First-principles data

pyrite-type MgF₂
functional: r2SCAN
isotropic shear modulus μ (Hill approximation): 65.59 GPa
polycrystalline Young's modulus (Hill): 166.5 GPa
ΔE relative to the rutile structure: 58.65 meV atom⁻¹
Voigt-Reuss-Hill Poisson ratio ν_VRH: 0.269
polycrystalline longitudinal sound velocity: 7.725 km/s
observed: MgF2 (P42/mnm): shear modulus = 54.7 GPa (298 K, ultrasonic pulse superposition), Young's modulus = 138 GPa (298 K), Poisson's ratio = 0.28 (298 K); MgF2 (rutile, P42/mnm): longitudinal speed of sound = 7.41 km/s (polycrystal, 298 K, ultrasonic pulse)